Q: What does RPBE give for LiAg2Al in Fm-3m?
A: The theoretical bandgap energy is 0.00 eV.

Q: What does DFT (PBE) give for AlAg in P-6m2 (+1% biaxial strain parallel to (0001))?
A: The theoretical bandgap energy is 0.00 eV.

Q: What does DFT (PBE) give for HfZrO4 in P21/m (+3.38% shear strain between [001] and [010])?
A: The mean nearest-neighbor separation is 2.064 Å, the d<sub>min</sub>(Zr–first shell) is 2.074 Å and the distance from zirconium to the furthest atom in its first coordination sphere is 2.085 Å.

Task: estimate the HSE06 hybrid DFT result for TiZrPb<sub>2</sub>O<sub>6</sub> in P4/mmm.
Answer: theoretical minimum vertical band gap 3.349 eV

Q: What does PET-OMAD-S+D3(BJ) (machine-learned potential) give for WMo2Si6 in C222 (-1.6% uniaxial strain along [010])?
A: The elastic strain energy is 4.029 meV atom⁻¹ and the applied uniaxial stress (σ > 0 for tension) is -6.515 GPa.

Q: What does DFT-LDA give for AlIn<sub>2</sub>N<sub>2</sub>As in P3m1?
A: The atomic volume is 16.7 Å³/atom.

Q: What does MACE-MPA-0 (machine-learned potential) give for CoRu<sub>3</sub> in P-6m2?
A: The formation energy from the elements is 0.09 eV per atom.

Task: estimate the DFT (PBE) result for β-WC.
Answer: atomic volume 10.5 Å³/atom
In experiments on WC (P-6m2), the volume is 10.38 Å³/atom (300 K, diffraction).

Q: What does SCAN give for t-ZrO<sub>2</sub>?
A: The formation energy from the elements is -3.82 eV per atom.
In experiments on ZrO2 (α, monoclinic, P21/c), the formation enthalpy is -263.04 kcal/mol, or -3.8022 eV/atom (single crystal, 298.15 K).

Task: estimate the DFT (PBEsol) result for FeBiSc<sub>2</sub>O<sub>6</sub> in Cm.
Answer: formation energy from the elements -2.25 eV per atom

Q: What does EAM (force field) give for Cu<sub>6</sub>PtNi in Fm-3m (remark: without LO-TO splitting)?
A: The top zone-centre optical mode is 294 cm-1.

Q: What does DFT (PBEsol) give for HgMgS<sub>2</sub> in R3m?
A: The formation energy from the elements is -0.79 eV per atom.

Q: What does DFT (PBE) give for Ti<sub>2</sub>GeO<sub>6</sub> in C2?
A: The θ<sub>D</sub>^el is 293.3 K.

Q: What does rVV10 give for Al2NP in P-6m2?
A: The lowest ω<sub>opt</sub>(Γ) (< 0 if imaginary) is -285.3 cm-1.

Task: estimate the PET-MAD-S 1.6 (machine-learned potential) result for a sheet of HfZrSe4 (+1% biaxial strain in its plane) (remark: without LO-TO splitting).
Answer: top zone-centre optical mode 238 cm-1

Task: estimate the DFT (PBE) result for SnSi<sub>3</sub>C<sub>4</sub> in Amm2 (under uniaxial strain of +3% in the [001] direction).
Answer: atomic volume 12.0 Å³/atom

Task: estimate the SevenNet-0 (machine-learned potential) result for Sn<sub>2</sub>Zn<sub>3</sub>Pt<sub>3</sub> in Pm.
Answer: formation energy from the elements -0.44 eV per atom

Q: What does rev-vdW-DF2 give for Sn2TiS5Se in P3m1?
A: The ρ<sub>calc</sub> is 4.351 g/cc, the mean nearest-neighbor separation is 2.557 Å, the lattice constant a is 3.630 Å, the c-axis lattice parameter is 17.55 Å and the mean bond length between the Ti site and its 6 nearest neighbours is 2.478 Å.

Task: estimate the HSE06@PBE result for orthorhombic Ta<sub>3</sub>N<sub>5</sub> (-3% biaxial strain parallel to (001)).
Answer: theoretical minimum vertical band gap 2.664 eV

Q: What does r2SCAN meta-GGA give for HT-clinoenstatite MgSiO<sub>3</sub>?
A: The d<sub>min</sub>(Mg–first shell) is 2.002 Å and the distance from magnesium to the furthest atom in its first coordination sphere is 2.292 Å.

Task: estimate the PET-MAD-S 1.6 (machine-learned potential) result for In<sub>2</sub>NP in P3m1 (strained +1.5% in shear between [1-100] and [0001]).
Answer: lowest ω<sub>opt</sub>(Γ) (< 0 if imaginary) 69.14 cm-1

Task: estimate the optB88-vdW result for MoWPb<sub>2</sub>O<sub>8</sub> in I-4 (+1.5% biaxial strain parallel to (100)) (remark: doubtful).
Answer: m<sub>e</sub>* 1.15 m₀

Q: What does DFT-LDA give for a sheet of SnCdSe2 (on the lattice of SnHgSe2)?
A: The m<sub>e</sub>* is 0.29 m₀.

Task: estimate the PBE+U result for Co<sub>7</sub>LuO<sub>12</sub> in Immm.
Answer: atomic volume 9.1 Å³/atom